Calculated properties

- Co2Pd (I4/mmm): MACE-MPA-0 (machine-learned potential) V/N 13 Å3/atom
- Mg3InGaO6 (R3m), -4.5% uniaxial strain parallel to [0001]: PBEsol V/N 12 Å3/atom
- Rb3AgMnO4 (C2/c): PBE+U V/N 22 Å3/atom
- GeBi2Te4 (R-3m): LDA V/N 31 Å3/atom; vs measured: volume 29.61 Å³/atom (diffraction)
- PdIr (R-3m): r2SCAN V/N 15 Å3/atom
- Fe5Co3Ni2 (Cmmm), under biaxial strain of +1% in the (001) plane: PBEsol V/N 11 Å3/atom
- BaAu5 (P6/mmm): rSCAN V/N 22 Å3/atom; vs measured: volume 21.23 Å³/atom (diffraction)
- Pd6GeSi2 (P-62m): PBEsol V/N 14 Å3/atom
- wurtzite indium monoantimonide (P63mc), -0.75% uniaxial strain parallel to [1-100]: PBEsol V/N 35 Å3/atom; vs measured: unstrained InSb (F-43m): volume 33.85 Å³/atom (diffraction)
- ordered Sn0.5Ge0.4Si0.1 (Cm), +3% uniaxial strain parallel to [010]: r2SCAN V/N 29 Å3/atom
- BeCdHgSe3 (P3m1): r2SCAN V/N 25 Å3/atom
- ordered Ta0.25Nb0.75C (C2/m): PBE V/N 11 Å3/atom
- ordered In0.5Ga0.5As0.5Sb0.5 (Pm): r2SCAN V/N 29 Å3/atom
- hcp aluminium (P63/mmc): PBEsol V/N 16 Å3/atom; vs measured: Al (Fm-3m): volume 16.41 Å³/atom (diffraction)
- ordered In0.25Ga0.75Se0.5S0.5 (P3m1): PET-OMat-S+D3(BJ) (machine-learned potential) V/N 24 Å3/atom
- Sc2PbSnO6 (Pmm2): LAK V/N 17 Å3/atom